GePb2O6 [C222] / PBE / conduction-band effective mass 0.34 m_e
Si2GeO6 [C222] / HSE06@PBE / calculated energy gap 6.55 eV
1T-PtSe2, -2.4% uniaxial strain along [1-100] / PBE+D3(BJ) / lowest optical phonon frequency at Γ (imaginary shown as negative) 156.5 cm^-1
NiPS3 [C2/m] / HSE06 (remark: not the ground state) / largest on-site spin moment 1.481 μ_B [measured: ordered moment 1.05 μB (for Ni, by neutron diffraction)]
W5Mo2C7 [Cm] / r2SCAN / cell length a 7.581 angstrom / cell parameter along the b axis 2.914 angstrom / lattice parameter c 13.18 angstrom / volumetric mass density 13.64 g/cm^3 / average nearest-neighbor distance 2.194 angstrom / lattice angle β of the conventional cell 91.58 degrees
LaSc2S4I [P4/mmm] / LDA / bulk modulus B_0 59 GPa
PbGe2Si7 [R3m] / GFN1-xTB (tight binding) / C33 124.2 GPa / C44 25.64 GPa
InGaAl2Se6 [R3], -1.2% biaxial strain in the (0001) plane / PET-OMat-S (machine-learned potential) / E_strained − E_unstrained 2.770 meV/atom / mean in-plane stress (negative in compression) -1.661 GPa
WMoO6 [Pm] / revTPSS (remark: doubtful: it includes the strain energy of another functional's geometry) / energy difference ΔE with respect to the P21/m arrangement having 0% dissimilar-atom pairs -1.513 meV/atom
Cu3GaN [Pm-3m] / LDA / density of states N(E) averaged over approximately E_F ± 0.2 eV 0.369 states/eV per atom
SnO, sheet, +1.5% uniaxial strain along a shortest lattice vector / HSE06@PBE / calculated energy gap 3.95 eV
ZrSSe [P63mc], on the lattice of MoSSe / rev-vdW-DF2 / density of states N(E) averaged over approximately E_F ± 0.2 eV 0.727 states/eV per atom
Cd2HfSnO6 [C2/m] / LDA / conduction-band effective mass 0.26 m_e
Mn2FeNi3 [Cmmm] / LDA (remark: doubtful) / net magnetic moment μ 0.58 μ_B/atom
Zn3P2 [Pn-3m], at 4 GPa / PW91 / density of states N(E) averaged over approximately E_F ± 0.2 eV 0.117 states/eV per atom
Pb2HfTiO6 [P4/mmm] / PBEsol / hole effective mass m_h* harmonically averaged over directions 0.426 m_e
ScTaO4 [P-4m2] / rSCAN / enthalpy of formation -3.35 eV/atom
HfMoO5 [Pm], -3% biaxial strain in the (001) plane / PBE / cell length a 3.857 angstrom / cell parameter along the b axis 3.680 angstrom / lattice parameter c 6.682 angstrom / volumetric mass density 6.265 g/cm^3 / average nearest-neighbor distance 1.877 angstrom / distance from hafnium to the closest atom in its first coordination shell 1.961 angstrom
CoPt2NiGe4 [Pm], -0.8% uniaxial strain along [100] / PBEsol / calculated energy gap 0.00 eV
In2Ga2As3Bi [P3m1] / PET-OMat-S (machine-learned potential) / enthalpy of formation -0.12 eV/atom
cubic inverse perovskite Ba3NSb / PBE (remark: doubtful) / lowest optical phonon frequency at Γ (imaginary shown as negative) -137.2 cm^-1
Ni2Tl3O4 [Fddd] / PBE+U / V/N 16.4 Å^3/atom
BiSbTe3 [P3m1], +4.5% uniaxial strain along [11-20] / r2SCAN+D3(BJ) / cell length a 4.351 angstrom / lattice parameter c 30.49 angstrom / volumetric mass density 6.928 g/cm^3 / average nearest-neighbor distance 3.060 angstrom / distance from antimony to the closest atom in its first coordination shell 3.001 angstrom / largest Sb–ligand distance in the first coordination shell 3.198 angstrom
WMoS4 [P-6m2] / optB88-vdW / V/N 18.4 Å^3/atom